{"compound": "chalcopyrite copper gallium selenide", "method": "MACE-MPA-0 (machine-learned potential)", "cell volume per atom [Å^3/atom]": 23, "observed": "volume = 21.76 Å³/atom (293 K, diffraction)"}
{"compound": "Mg4NPCl2", "space_group": "I-4m2, #119", "method": "PBEsol", "cell volume per atom [Å^3/atom]": 17}
{"compound": "ordered Cd0.5Zn0.5S", "space_group": "P3m1, #156", "method": "PBEsol", "cell volume per atom [Å^3/atom]": 22}
{"compound": "ordered Cd0.5Zn0.5Te", "space_group": "P3m1, #156", "method": "PET-OMAD-S (machine-learned potential)", "cell volume per atom [Å^3/atom]": 31}
{"compound": "WMoAl10", "space_group": "P312", "system": "+2% biaxial strain in the (0001) plane", "method": "PBEsol", "cell volume per atom [Å^3/atom]": 16}
{"compound": "cubic gallium(III) nitride", "method": "AM05", "cell volume per atom [Å^3/atom]": 12, "observed": "GaN (P63mc): volume = 11.52 Å³/atom (diffraction)"}
{"compound": "Hf4C3N", "space_group": "R-3m, #166", "system": "+1.2% equibiaxial strain in (11-20)", "method": "PBEsol", "cell volume per atom [Å^3/atom]": 12}
{"compound": "nickel", "space_group": "Fm-3m, #225", "system": "magnetic moments reversed on every other (001) plane", "method": "RPBE", "cell volume per atom [Å^3/atom]": 11, "observed": "Ni (Fm-3m): volume = 10.94 Å³/atom (diffraction)"}